Simulation summary

* Mg2Si2SbPAs2 (space group C2, monoclinic): PET-OMAD-S (machine-learned potential) formation energy from the elements -0.2 eV per atom
* NbW3SSe7 (space group Cm, monoclinic): TASK density of states within about 0.4 eV of the Fermi energy 0.226 states/eV per atom
* Sr2FeIr4Ge3 (strontium iron iridium germanide) (space group P-4m2, tetragonal), +1.5% uniaxial strain parallel to [110]: vdW-DF-C09 net magnetic moment μ 0.3 μ_B/atom
* Sc4AgNi2Mg intermetallic (space group R-3m, rhombohedral): PET-OMat-S (machine-learned potential) polycrystalline shear modulus in the Voigt-Reuss-Hill approximation 19.61 GPa, E_Hill 54.28 GPa, second-order elastic constant C11 112.1 GPa, second-order elastic constant C12 66.41 GPa, second-order elastic constant C13 62.28 GPa, second-order elastic constant C33 98.71 GPa
* Gd3Pb7 (space group Cmmm): DFT (r2SCAN) (remark: without LO-TO splitting) top zone-centre optical mode 116 cm-1
* Pb2CdBeS4 (space group P3m1): MVS hole effective mass (harmonic mean over directions) 1.472 m0
* Ti3MoAl2 intermetallic (space group P4/mmm, tetragonal): PET-OMat-S (machine-learned potential) bulk modulus K 122 GPa
* Zn4HgS4Te (space group Cm): DFT (PBEsol) hole effective mass (harmonic mean over directions) 0.449 m0
* MgTiZn (space group P4/nmm): DFT (PBEsol) formation energy from the elements -0.1 eV per atom
* CePt intermetallic (space group Pm-3m, cubic): WC net magnetic moment μ 0.0 μ_B/atom
* C6F4Br2 (space group P21/c), on the lattice of C6F4I2: HSE06+D3(BJ) electron effective mass 0.65 m0
* MgZn2SSe2 (space group P3m1, trigonal): GW (G0W0@HSE06) calculated direct band gap 1.815 eV
* TaNb3W2Mo6 intermetallic (space group Immm, orthorhombic): SevenNet-0 (machine-learned potential) lowest optical phonon frequency at Γ (imaginary shown as negative) 61.15 cm-1
* Mg3HfAu4 intermetallic (space group P4/mmm, tetragonal): DFT-LDA formation energy from the elements -0.6 eV per atom
* Kr (space group R-3m): rVV10 (remark: doubtful: two programs disagree under rVV10) volume per atom 42 Å³ per atom
* CdTeMoO6 (space group P-421m, tetragonal), +2% uniaxial strain parallel to [110]: hybrid DFT (HSE06) calculated bandgap 4.3 eV; vs measured: unstrained CdTeMoO6 (tetragonal, P-421m): band gap = 3.59 eV
* TiTaCo5Pt intermetallic (space group Pmm2, orthorhombic): DFT (PBEsol) volume per atom 12 Å³ per atom
* SrCa2Cu9 (space group R-3m), -3% biaxial strain in the (0001) plane: DFT (PBEsol) volume per atom 16 Å³ per atom
* NbW3S3Se5 (space group P3m1, trigonal), -2% (0001) biaxial strain: GFN1-xTB (tight binding) (remark: doubtful: it relaxed to a cell whose proportions differ from the given one's by over 8%) volume per atom 17 Å³ per atom
* Np (space group P4/nmm, tetragonal), (001)-plane biaxial strain: +3.6%, cell clamped out of plane: PBEsol+SOC density of states within about 0.2 eV of the Fermi energy 3.142 states/eV per atom, avg. Fermi velocity v_F 1.340 10⁵ m/s
* LuNi4Ga2Al intermetallic (space group R-3m, rhombohedral), -0.5% (10-10) biaxial strain: DFT (PBEsol) volume per atom 13 Å³ per atom
* LaNiO6Br (space group P312, trigonal), parallel magnetic moments: DFT (PBEsol) lattice parameter a 5.046 Å, c-axis length 5.115 Å, ρ 5.498 g/cm3, mean nearest-neighbor separation 1.916 Å
* YPd intermetallic (space group Cmcm, orthorhombic), at the lattice parameters of YCu: BEEF-vdW density of states within about 0.2 eV of the Fermi energy 0.687 states/eV per atom, avg. Fermi velocity v_F 4.713 10⁵ m/s
* Ca2ZnNSb (space group P21/m), +0.5% biaxial strain in the (100) plane: DFT (PBEsol) volume per atom 21 Å³ per atom
* CmS2 (space group P21/m, monoclinic): DFT (PBEsol) volume per atom 20 Å³ per atom
* HfPd2CoSi4 (hafnium palladium cobalt silicide) (space group Pm, monoclinic): PET-OMat-S (machine-learned potential) (remark: doubtful: it relaxed to a cell whose proportions differ from the given one's by over 8%) volume per atom 15 Å³ per atom
* Pb2SnS3 (lead tin sulfide) (space group Immm, orthorhombic), relaxed from Immm: SevenNet-0 (machine-learned potential) volume per atom 26 Å³ per atom
* Pb2Cd2S3Se (space group Pmm2, orthorhombic): DFT (PBEsol) calculated direct band gap 0.938 eV
* Na5NpO6 (sodium neptunium oxide) (space group C2/m, monoclinic), +1.5% (100) biaxial strain: DFT (PBEsol) volume per atom 13 Å³ per atom; vs measured: unstrained Na5NpO6 (C2/m): volume = 13.07 Å³/atom (298 K, diffraction)
* TiIrSi (titanium iridium silicide) (space group Pnma, orthorhombic): DFT (r2SCAN) lattice parameter a 6.263 Å, length of lattice vector b 3.855 Å, c-axis length 7.208 Å, ρ 10.23 g/cm3, mean nearest-neighbor separation 2.483 Å, shortest Ti–X distance (X in the first shell) 2.689 Å
* CoIn2TiO6 (space group R3): DFT (PBEsol) net magnetic moment μ 0.3 μ_B/atom
* BaCaSeTe (space group R3m, rhombohedral): PET-MAD-S 1.6 (machine-learned potential) polycrystalline shear modulus in the Voigt-Reuss-Hill approximation 22.51 GPa, E_Hill 56.81 GPa, second-order elastic constant C11 65.60 GPa, second-order elastic constant C12 23.30 GPa, second-order elastic constant C13 29.36 GPa, second-order elastic constant C33 63.03 GPa